Calculations on V6SiAs (space group Pm-3, No. 200) with MACE-MPA-0 (machine-learned potential) yield a volume of 12.9 Å³ per atom.
Calculations on RuCo3Si8 (ruthenium cobalt silicide) (space group Cmmm, No. 65) (biaxial ε_∥ = -2.25%, (001) plane) with DFT-PBEsol yield a volume of 12.8 Å³ per atom.
Calculations on IrWO5 (iridium tungsten oxide) (space group Amm2, No. 38) (biaxial ε_∥ = +0.8%, (001) plane) with MACE-MPA-0 (machine-learned potential) yield a volume of 13.8 Å³ per atom.
Calculations on SnO (tin oxide) (space group Pmn2_1, No. 31) with optB86b-vdW yield a volume of 18.6 Å³ per atom. When SnO (P4/nmm) is measured, the volume is 18.13 Å³/atom (296 K, diffraction).
Calculations on HfTiZr2S8 (hafnium titanium zirconium sulfide) (space group C222, No. 21) with AM05 yield a volume of 21.9 Å³ per atom.
Calculations on Hf2ZrTiO8 (space group Cmmm) (-1.2% biaxial strain in the (010) plane) with PET-OMat-S (machine-learned potential) yield a volume of 12.0 Å³ per atom.
Calculations on HfZr3Au6In6 (space group I-42m) (-0.8% biaxial strain in the (001) plane) with DFT-PBE yield a volume of 20.3 Å³ per atom.
Calculations on SrPbPI (space group Pmm2) with PET-MAD-S 1.6+D3(BJ) (machine-learned potential) yield a volume of 43.9 Å³ per atom.